We ran LDA on PbSb2S2Te2 [R-3m] and found that its atomic volume is 27.6 Å³ per atom.
We ran PBE on ordered Mg0.25Cd0.125Zn0.625O [R3m] and found that its atomic volume is 12.8 Å³ per atom.
When PdP2 (palladium diphosphide) [C2/c] is calculated with PET-OMat-S (machine-learned potential), the atomic volume is 17.1 Å³ per atom.
When CsH2PO4 [P21] is calculated with PET-OMat-S (machine-learned potential), the atomic volume is 15.6 Å³ per atom. Experiment gives CsH2PO4 (P21) a volume of 14.64 Å³/atom (diffraction).
When NbP (niobium monophosphide) [I41md] (-3% uniaxial deformation along [110]) is calculated with PET-OMAD-S (machine-learned potential), the atomic volume is 15.4 Å³ per atom.
We ran MACE-MPA-0 (machine-learned potential) on the cadmium zinc sulfide Cd5ZnS6 [C2/m] and found that its atomic volume is 20.7 Å³ per atom.
When CoAgCu2 [P6/mmm] is calculated with MACE-MPA-0 (machine-learned potential), the atomic volume is 16.6 Å³ per atom.
When gamma′-Fe3NiN (-0.75% uniaxial deformation along [110]) is calculated with MACE-MPA-0 (machine-learned potential), the atomic volume is 10.5 Å³ per atom.
We ran revTPSS on the lithium silver selenide LiAgSe [P4/nmm] and found that its atomic volume is 17.5 Å³ per atom.
When ordered Ga0.5Al0.5As [Cm] (Cm atomic arrangement) is calculated with GFN1-xTB (tight binding), the atomic volume is 22.8 Å³ per atom.
We ran SevenNet-0 (machine-learned potential) on Nb2Mo2CN3 [P2/m] (-2% uniaxial deformation along [010]) and found that its atomic volume is 10.7 Å³ per atom.
We ran rSCAN on ordered Ga0.5Al0.5P [P-4m2] (+0.5% (001) biaxial strain) and found that its atomic volume is 20.6 Å³ per atom.
When ordered Al0.5Ga0.5Sb [P-4m2] is calculated with PBE+D4, the atomic volume is 29.1 Å³ per atom.
When the sodium tin arsenide NaSn2As2 [R-3m] (-0.5% (0001) biaxial strain) is calculated with PBEsol, the atomic volume is 25.3 Å³ per atom. In experiments on unstrained NaSn2As2 (R-3m), the volume is 25.55 Å³/atom (diffraction).
We ran PBEsol on NiAs-type PtSn [P63/mmc] (+1% uniaxial strain along [1-100]) and found that its atomic volume is 20.1 Å³ per atom. Experimentally, unstrained PtSn (P63/mmc) has a volume of 19.78 Å³/atom (diffraction).
When ScCu3In2O6 [C2/m] (-0.75% uniaxial strain along [100]) is calculated with PBE, the atomic volume is 13.9 Å³ per atom.